First-principles data

formula & space group & system & functional & remark & result & observed \\
\hline
anatase (TiO$_2$) & - & complex formed by fluorine at the oxygen position and nitrogen at the oxygen position, charge 0, atom: F with 3 Ti at 2.03 to 2.23 Å, 1 O at 2.47 Å and 1 N at 2.53 Å, part of the defect & r2SCAN & - & ground-state q$_{Bader}$(F) -0.78 e & - \\
HCl adsorbed on the bare (110) facet of Nb & - & molecular adsorption, coverage 0.81 nm⁻² & r2SCAN+rVV10 & this method missed its lab check; at best metastable, as a reacted form is lower in r2SCAN+rVV10 & E$_{slab}$+ads − E$_{slab}$ − E$_{ads}$,free -0.36 eV & - \\
pristine Al(111) & - & F atom (in F5W; bonded to W, and to Al of the surface; one of 2 alike) of reacted WF6 (split into F5W (on Al) and F (on Al)), 0.91 nm⁻² coverage & PBEsol ΔSCF on r2SCAN+rVV10 geometries & its lab check passed, but had no case like this; other products may be lower & F 1s binding energy (referenced to the Fermi level, calibrated to one measured line) 684.86 eV & - \\
gaseous SiHI & - & name: iodosilylene & r2SCAN-D4//ωB97X-D3(BJ) & this method's mean absolute error is over its lab check's limit & ionisation energy (vertical) 8.75 eV & - \\
HMe-amd adsorbed on Co/Si-terminated CoSi(100) & - & HMe-amd: N,N'-dimethylacetamidine & rev-vdW-DF2 & this method missed its lab check on binding energies & harmonic Gibbs free energy of adsorption at 10 Pa and 200 °C -0.38 eV; harmonic Gibbs free energy of adsorption at 10 Pa and 300 °C -0.06 eV; harmonic Gibbs free energy of adsorption at 10 Pa and 400 °C 0.24 eV & - \\
In3AlAs4 & P-43m & Ta on In's site, an ordered alloy & r2SCAN+rVV10 with HSE06 band edges & such peaks were too low in GaN & free-to-bound emission peak (radiative electron capture, initial q = +2) 0.55 eV & - \\
sinoite (Si$_2$ON$_2$) & - & tantalum at the silicon position, μ$_i$ = μ$_i$(pure element) for every species & r2SCAN with HSE06 band edges & not converged with the cell's size; not checked against measurements & energy of defect formation with the Fermi level at the gap centre 2.41 eV; favoured charge state with the Fermi energy at the middle of the band gap 1 e & - \\
the aqueous cleavage of the Ge-Ge bond of GeH2(GeH3)-GeH3 (a cluster model of germanium) by NH2O⁻ & - & 3 further explicit waters, etchant at 1 mol/L, direct path with no adduct & PBE0-D3(BJ)/SMD//B3LYP-D4 & this method missed its lab check; no saddle was found, so a constrained structure stands in for it & Gibbs free energy change from the isolated reactants to the first transition state, where the germanium–oxygen bond forms and the germanium–germanium bond breaks, at 25 °C 88.7 kJ mol⁻¹ & - \\
gaseous SiBr & - & name: bromosilylidyne radical & ωB97X-D3(BJ) & - & distance between the silicon and bromine atoms 2.221 Å & - \\
reaction [Co(H$_2$O$_2$)(O$_2$)(H$_2$O)$_4$]⁺(aq) ⇌ [Co(HO$_2$)(O$_2$)(H$_2$O)$_4$](aq) + H⁺(aq) & - & ligand, in any protonation state: peroxide & LC-ωPBE-D3(BJ)/SMD//B3LYP-D4 with no outer waters and a literature proton hydration energy & the same calculation in ωB97M-V/SMD missed its lab check; the method's mean absolute error on like measurements is 4.1 log units; a ligand is largely a radical, so the oxidation state is only formal & pK_a at 25 °C 7.0 & - \\
2,2,6,6-tetramethyl-3,5-heptanedione (enol) adsorbed on Si(100)-(2×1), with one Cl on each dimer atom & - & molecular adsorption, coverage 0.42 nm⁻² & r2SCAN+rVV10 & - & shortest nonbonded H···Cl distance between adsorbate H and surface Cl 2.77 Å & - \\
amorphous multicomponent oxide with In, Ga and Zn cations in a mole ratio of 2:1:1 & - & O atom (bonded to 2 In, 1 Ga and 1 Zn at 1.88 to 2.42 Å), defect-free, melt-quenched sample 6 & r2SCAN & such values missed their lab check; a learned potential made the glass & ¹⁷O quadrupole coupling constant (C_Q) -1.45 MHz; EFG tensor asymmetry 0.60 & - \\
B11 ZrAg & P4/nmm & - & PBEsol & - & unit cell dimension a 3.446 Å; lattice parameter c 6.527 Å & a = 3.468, c = 6.603 Å (diffraction) \\
alpha-Al2O3 & R-3c & Se on O's site, neutral, averaged over directions & HSE06 (partly with r2SCAN force constants) + T-matrix and Boltzmann transport & the same calculation in r2SCAN missed its lab check & lattice contribution to the thermal conductivity at room temperature with 1 × 10¹⁷ defects per cm³ 37.3 W/(m·K); κ$_{ph}$ (T = 300 K, n$_{def}$ = 1 × 10¹⁸ cm⁻³) 37.1 W/(m·K); κ$_L$ at room temperature with 1 × 10¹⁹ defects/cm³ 35.4 W/(m·K); lattice thermal conductivity at room temperature for a defect concentration of 1 × 10²⁰ cm⁻³ 26.7 W/(m·K); κ$_{ph}$ (T = 300 K, n$_{def}$ = 1 × 10²¹ cm⁻³) 13.2 W/(m·K) & - \\
non-crystalline Si$_3$N$_4$ with 4.3 surface NH$_2$ and 4.3 surface NH per square nanometer & - & reaction N-[C2H6ClSi]* + Hf(NMe2)4 → N-Hf(NMe2)3* + [C2H6ClSi]NMe2 (Hf(NMe2)4 = tetrakis(dimethylamido)hafnium) at a full inhibitor layer of dichlorodimethylsilane (bound by SiMe2Cl2 + H* → SiC2H6Cl* + HCl; 2.6 per nm²), 1.16 nm² periodic slab model & r2SCAN+rVV10 & not checked against measurements; from a constrained structure, not a true saddle; its edge-sharing tetrahedra may be unusually reactive; one patch of a glass that a learned potential made; the slab has a lower form & TS energy relative to separated reactants 3.88 eV; ΔE‡ (from the adsorbed state) 4.65 eV & - \\
a-InGaZnO$_4$ (low density, 5.53 g/cc) & - & Zn atom (neighbours O at 1.86, 1.88 and 1.89 Å; nearest metal Ga at 2.94 Å; 3.48 Å from the defect) at interstitial H (charge +1; as a hydroxyl; nearest metals Ga at 2.4 Å, In at 2.7 Å, Ga at 2.8 Å, Zn at 2.9 Å and In at 3.5 Å) & HSE06 on r2SCAN geometries & such values missed their lab check; a learned potential made the glass & electric quadrupole interaction constant C_Q(⁶⁷Zn) 56.2 MHz; EFG tensor asymmetry 0.22 & - \\